Q: What does r2SCAN give for PbBeZn₂S₄ (space group P3m1)?
A: The formation energy is -0.80 eV per atom.

Task: estimate the rev-vdW-DF2 result for δ-gallium selenide (+1.2% shear, axes [112̄0] and [0001]).
Answer: electron effective mass 0.10 electron masses
Experiment gives unstrained GaSe (hexagonal, P63/mmc) an electron mass of 0.5 m_e (in the basal plane).

Q: What does LDA give for weberite-type La₃NbO₇ (space group Pnma) ((100)-plane biaxial strain: +2.4%)?
A: The calculated smallest direct gap is 3.100 eV.

Task: estimate the r2SCAN result for MnNF (space group Pmn21) (at 8 GPa).
Answer: lattice constant a 2.839 Å, lattice constant b 4.724 Å, lattice constant c 4.255 Å, density 5.117 g/cm³, mean distance to the nearest neighbour 1.877 Å and shortest distance from N to its first shell of neighbours 1.808 Å

Q: What does PBEsol give for Mn₃Fe₇Ni₂Pd₂ (space group P4mm) (remark: doubtful)?
A: The calculated band gap is 0.00 eV.

Q: What does HSE06+D3(BJ) give for C₆H₈N₈Se₈ (space group C2/m) (pressure: 3 GPa)?
A: The volume is 12.3 Å³ per atom.

Q: What does PET-OMat-S+D3(BJ) (machine-learned potential) give for TeAsBr (space group P3m1)?
A: The formation energy is -0.36 eV per atom.

Task: estimate the PBEsol+DMFT result for TaMoCo₃Al₃ (space group Pmm2).
Answer: largest lasting moment of a d shell in the paramagnet 0.661 μB, largest instantaneous moment of a d shell 1.772 μB and mass enhancement of the quasiparticles 1.550

Task: estimate the HSE06 result for TaHf₂Cr₄Mo (space group Pmmm) (in the unit cell of TaNb₂Cr₄Mo).
Answer: calculated band gap 0.00 eV

Task: estimate the rVV10 result for C₃₂H₁₆B₂Co₂O₈ (space group P1̄) (+2.4% uniaxial strain parallel to [100]).
Answer: mean transverse strain -0.871 %

Q: What does PBEsol give for ordered Be₂MgSe₀.₅Te₂.₅ (space group Cm) (pressure: 1 GPa) (remark: doubtful)?
A: The electron effective mass is 0.37 electron masses.

Task: estimate the LDA result for VCoGe (space group P4/nmm).
Answer: density of states within about 0.4 eV of the Fermi level 0.643 states/eV per atom

Q: What does HSE06 give for Sc₅AsS₄ (space group Immm)?
A: The volume is 18.0 Å³ per atom.

Task: estimate the MACE-MPA-0 (machine-learned potential) result for CdWN₂ (space group P6₃/mmc) (in the unit cell of ZnWN₂) (remark: doubtful: it relaxed to a cell whose proportions differ from the given one's by over 8%).
Answer: shear modulus (Hill average) 93.23 GPa, Young's modulus (Hill average) 263.4 GPa, elastic constant C11 656.9 GPa, elastic constant C12 395.4 GPa, elastic constant C13 414.1 GPa and elastic constant C33 775.6 GPa

Task: estimate the vdW-DF3-opt2 result for NbTe₂ (niobium ditelluride) (space group P6₃/mmc) (+2% biaxial strain in (0001), no Poisson relaxation).
Answer: density of states within about 0.4 eV of the Fermi level 0.699 states/eV per atom

Q: What does vdW-DF2 give for ZnCN₂ (zinc cyanamide) (space group R3̄m) (-1% uniaxial strain parallel to [11̄00])?
A: The volume is 11.7 Å³ per atom.
Measurements on unstrained ZnCN2 (I-42d) find a volume of 13.16 Å³/atom (293 K, diffraction).

Task: estimate the r2SCAN+rVV10 result for C₃H₃BrN₂S₃ (space group P2₁/m) ((001)-plane biaxial strain: -1.5%).
Answer: hole mass (harmonic mean over directions) 2.309 m_e

Q: What does GW (G₀W₀@r2SCAN) give for Sr₃MoO₆ (space group C2/m) (-1.5% uniaxial strain parallel to [010])?
A: The calculated smallest direct gap is 4.171 eV.

Q: What does PBEsol give for MgScAl6 (space group P4/mmm) (+0.5% biaxial strain in the (001) plane)?
A: The volume is 17.3 Å³ per atom.

Task: estimate the PBEsol result for ScAg₂AsS₄ (space group P2/m).
Answer: elastic Debye temperature 269.6 K

Q: What does PBEsol give for Ru₂NiAl₂ (space group I4mm) (+1.2% uniaxial strain parallel to [001])?
A: The density of states within about 0.2 eV of the Fermi level is 1.110 states/eV per atom, the energy relative to the unstrained cell is 0.949 meV/atom and the uniaxial stress, positive in tension is 1.806 GPa.

Task: estimate the r2SCAN result for ordered PbGe₀.₅Si₀.₅P₂ (space group I4̄) (in the unit cell of Hg₂GeSiP₄).
Answer: density of states within about 0.2 eV of the Fermi level 0.252 states/eV per atom

Task: estimate the r2SCAN result for Fe₇Co₂Al₃ (space group Cm) (remark: doubtful: it includes the strain energy of another functional's geometry).
Answer: formation energy -0.18 eV per atom

Task: estimate the HSE06+D3 result for C₆H₄Br₂O₂S (space group Pc).
Answer: calculated band gap 4.16 eV